Compound	Space group	Case	Method	Result	expt.
CuGaSe2	Ibam	-	rev-vdW-DF2	volume 21.8 Å³ per atom	CuGaSe2 (I-42d): volume 21.76 Å³/atom (293 K, diffraction)
gallium orthoniobate	C2/m, No. 12	+4.5% biaxial strain in the (001) plane	HSE06 hybrid DFT	calculated smallest direct gap 5.098 eV	-
BiO$_{6}$SbSr$_{2}$	R$\bar{3}$, No. 148	-	HLE17	median energy of the optical transitions 7.304 eV	-
C6H16B2Cl4N2	P-1	+4.5% biaxial strain in the (001) plane, other dimensions held	r²SCAN+D3(BJ)-ATM	mean electron effective mass 1.17 electron masses	-